Calculated properties

At the DFT (PBEsol) level, hexagonal Ta3Al3C5 (space group #194) shows a volume of 11 Å³/atom.

According to DFT (PBE), rhombohedral LiAlF4 (space group #166) (P = 2.5 GPa) has a lattice constant a of 3.556 Å, a lattice constant c of 15.73 Å, a density of 3.180 g/cm³, a mean distance to the nearest neighbour of 1.945 Å and a mean distance from the Al site to its 8 nearest neighbours of 2.012 Å.

According to DFT (PBEsol), bridgmanite (MgSiO3) (space group #62) (under uniaxial strain of +1.5% in the [100] direction, other dimensions fixed) has a mean electron mass of 0.43 m_e.

According to DFT (LDA), trigonal ScInAlN3 (space group #156) (fixed ScInGaN3 cell) has a theoretical band gap of 1.6 eV.

According to DFT (LDA), cubic Co (space group #225) has a density of states within about 0.2 eV of the Fermi level of 1.156 states/eV per atom, a mean Fermi velocity of 3.692 10⁵ m/s, a spin polarisation near the Fermi level of -67.29 % and a largest spin moment on one atom of 1.618 μB. In experiments on Co (cubic close-packed (fcc), nanocrystalline, Fm-3m), the ordered moment is 1.8 μB (film, 21.6 nm, for Co, 300 K, SQUID magnetometry).

At the HSEsol level, a 2D sheet of BiSbSe3 (+3% in-plane biaxial strain) shows an electron affinity of 5.5 eV.

According to HSE06@PBE, In2Ga3AlN6 (space group Cm) (+3% biaxial strain in the (001) plane) has a theoretical band gap of 2.0 eV.

At the DFT (PBE) level, orthorhombic TiNiSi (P = 6 GPa) shows a theoretical band gap of 0.0 eV.

At the DFT (PBE) level, monoclinic Cu2GaAlO4 (space group #10) shows a volume of 11 Å³/atom.

At the MACE-MPA-0 (machine-learned potential) level, TiSnPt2S8 (space group C2/m) shows an energy of formation of -0.5 eV/atom.

At the PBE+SOC level, a 2D sheet of ZrS2 (fixed ZrSe2 cell) shows an ionization energy of 6.5 eV.

According to DFT (r2SCAN), δ-NbN has an energy of formation of -1.1 eV/atom. As measured, NbN (phase not stated) has a formation enthalpy of -237.7 kJ/mol (298 K).

According to DFT (r2SCAN), B1 InSe (remark: doubtful: it includes the strain energy of another functional's geometry) has an energy of formation of -0.5 eV/atom. When InSe (phase not stated) is measured, the formation enthalpy is -28 kcal/mol (298 K).

According to DFT (PBE), monoclinic Ga2Al3P3As2 (space group #8) (under biaxial strain of -1.5% in the (100) plane) has a volume of 21 Å³/atom.

According to WC, monoclinic TaNbSe3 (space group #11) (P = 6 GPa) has a density of states within about 0.2 eV of the Fermi level of 0.395 states/eV per atom.

According to PW91, cubic Co3Fe (space group #221) (remark: without LO-TO splitting) has a top optical phonon of 304 cm-1.

At the PET-OMAD-S (machine-learned potential) level, rhombohedral Al8P7As (space group #160) (under biaxial strain of -0.75% in the (0001) plane) shows a volume of 21 Å³/atom.

At the DFT (PBE) level, orthorhombic LaScS3 (space group #62) (-2.25% biaxial (010) strain at constant perpendicular cell length) shows a mean electron mass of 0.51 m_e.

At the DFT (PBE) level, rhombohedral BiCu3S3 (space group #148) (remark: doubtful: it includes the strain energy of another functional's geometry) shows an energy of formation of -0.2 eV/atom. As measured, BiCu3S3 (P212121) has a formation enthalpy of -209.9 kJ/mol (powder, 298 K, EMF with solid electrolyte).

According to HSE06@PBE, Cs2Pb2Cl3Br3 (space group P4mm) has a theoretical band gap of 2.3 eV. Measurements on CsPbBr1.5Cl1.5 (alloy, Pnma) find a band gap of 2.6 eV (diffuse reflectance).

At the PBE+U level, rhombohedral GdYNi7 (space group #166) shows a volume of 14 Å³/atom.

At the WC level, zinc-blende SnC (remark: doubtful: the pseudopotential, basis or grid may have caused an error) shows a hole mass (harmonic mean over directions) of 0.261 m_e.

According to DFT (PBE), cubic NaLiV4O8 (space group #216) has a density of 4.024 g/cm³, a mean distance to the nearest neighbour of 1.983 Å, a lattice constant a of 8.421 Å and a mean distance from the V site to its 6 nearest neighbours of 1.994 Å.

At the DFT (PBE) level, tetragonal HfZr2SiO8 (space group #115) shows a density of 6.527 g/cm³, a mean distance to the nearest neighbour of 1.989 Å, a lattice constant a of 3.499 Å, a lattice constant c of 10.74 Å and a mean distance from the Si site to its 4 nearest neighbours of 1.915 Å.